Computed values

PdGeTe4 (No. 10) was studied in r2SCAN+D3(BJ), where its average of the 3 shortest interatomic distances from the Te site equals 2.757 Å. Cu2SO3 (No. 14) ((010) in-plane biaxial strain of +1.6%) was studied in DFT-r2SCAN, where its electron band mass equals 1.89 m₀. Within DFT-PBEsol, SrPdAl2 (No. 11) (remark: doubtful: it relaxed to a cell whose proportions differ from the given one's by over 8%) is found to have a vt (polycrystal) of 2.688 km s⁻¹ and a Debye temperature from elastic constants of 318.2 K. Within DFT-HSE06, SnBi2ZrO6 (No. 146) is found to have a formation enthalpy of -1.75 eV atom⁻¹. Within MS0, Ba2CaAs2 (No. 72) (remark: doubtful: it includes the strain energy of another functional's geometry) is found to have a formation enthalpy of -1.23 eV atom⁻¹. Co2RuNiCu3 (No. 38) was studied in DFT-r2SCAN (remark: doubtful), where its average volume per atom equals 11.7 Å^3/atom. RuCo5Cu2 (No. 187) was studied in v2-sregTM, where its computed band-gap energy equals 0.00 eV. B2SbAs (No. 115) was studied in DFT-r2SCAN, where its average volume per atom equals 15.9 Å^3/atom. Nb4Ni (No. 69) was studied in DFT-r2SCAN, where its average volume per atom equals 16.4 Å^3/atom. Within DFT (LDA), Sn4AtI7 (No. 8) is found to have a hole effective mass mh* harmonically averaged over directions of 0.516 m₀. Within SG4, Mg6Si2NF (No. 225) is found to have a formation enthalpy of -0.65 eV atom⁻¹. Ba2IrCuCd4 (No. 38) was studied in DFT-PBEsol, where its average volume per atom equals 24.8 Å^3/atom. YAl2GaN4 (Cmmm) (on the lattice of ScAl2GaN4) was studied in mTASK, where its electron band mass equals 0.41 m₀. LiScHf2O6 (No. 146) was studied in DFT (LDA) (remark: doubtful: it includes the strain energy of another functional's geometry), where its formation enthalpy equals -3.61 eV atom⁻¹. CO2 (No. 136) was studied in r2SCAN+D3(BJ) (remark: without LO-TO splitting), where its ω_max(Γ) equals 2371 cm⁻¹. Measurements on CO2 (alpha-CO2 (cubic), Pa-3) find a highest zone-centre phonon of 2344 cm⁻¹ (film, 65 K, infrared transmission spectroscopy). Within r2SCAN+D3(BJ)-ATM, Zn5Ir6Al (No. 71) (uniaxial [100] strain of -1%) is found to have an average volume per atom of 13.4 Å^3/atom. GeSi7 (No. 166) ((0001) in-plane biaxial strain of +2.4%, no out-of-plane cell relaxation) was studied in GFN1-xTB (tight binding), where its N(E) within ~0.2 eV of EF equals 0.733 states/eV per atom, its strain energy Es equals 17.49 meV atom⁻¹ and its average of the two in-plane principal stresses (tension taken as positive) equals 4.684 GPa. Within optB88-vdW, YFeIrSi2 (No. 119) ((001) in-plane biaxial strain of -2%) is found to have a computed band-gap energy of 0.00 eV. Within OFR2, MnAl12 (No. 204) is found to have an average volume per atom of 15.6 Å^3/atom. Within PET-OMat-S (machine-learned potential), ScRuAl5 (No. 123) (remark: without LO-TO splitting) is found to have an ω_max(Γ) of 361 cm⁻¹. KMgBiCl6 (No. 149) (P = 3 GPa) was studied in DFT-HSE06, where its lattice constant a equals 6.715 Å, its cell parameter along the c axis equals 6.182 Å, its density equals 3.337 g cm⁻³ and its mean nearest-neighbour distance equals 2.554 Å. Within PET-OMat-S (machine-learned potential), BaSiSe3 (No. 12) is found to have an average volume per atom of 30.4 Å^3/atom. In2O3 (Cmc21) (-1.5% biaxial strain in the (001) plane) was studied in DFT-r2SCAN, where its electron band mass equals 0.30 m₀. In experiments on unstrained In2O3 (cubic, Ia-3), the electron mass is 0.3 m_e. V5CrFe4 (No. 123) was studied in DFT-r2SCAN (remark: doubtful), where its polycrystalline longitudinal sound velocity equals 5.919 km s⁻¹, its vt (polycrystal) equals 3.762 km s⁻¹ and its Debye temperature from elastic constants equals 526.5 K. Within DFT-PBEsol, BaRuN3 (Cmcm) is found to have a computed band-gap energy of 0.00 eV. Ta4Pd (I4/m) was studied in TM, where its N(E) within ~0.2 eV of EF equals 0.870 states/eV per atom. RuRh2Al3 (P-3m1) was studied in mBEEF, where its N(E) within ~0.2 eV of EF equals 0.186 states/eV per atom. Within DFT-PBEsol, K2Ag2TiS4 (No. 1) is found to have an energy per atom referenced to the C222-ordered phase with 100% unlike pairs of 111.4 meV atom⁻¹. Within DFT-HSE06, Mn3Sn (No. 194) is found to have a computed band-gap energy of 0.00 eV. Within DFT-PBEsol, Sr3MnO (No. 221) is found to have a magnetization M of 0.83 μB per atom. Within DFT-r2SCAN, hexagonal Ni3Sn (uniaxial [0001] strain of -2%) is found to have an average volume per atom of 12.5 Å^3/atom. As measured, unstrained Ni3Sn (P63/mmc) has a volume of 12.89 Å³/atom (diffraction). Within DFT-PBEsol, VCu3 (No. 194) (constrained to the VPd3 lattice) is found to have a N(E) within ~0.2 eV of EF of 1.031 states/eV per atom, a DOS spin polarization near EF of 37.28 %, a shear modulus (VRH average) of 33.45 GPa, a VRH-averaged elastic modulus E of 85.24 GPa, an elastic stiffness coefficient c11 of 117.2 GPa and an elastic stiffness coefficient c12 of 59.56 GPa.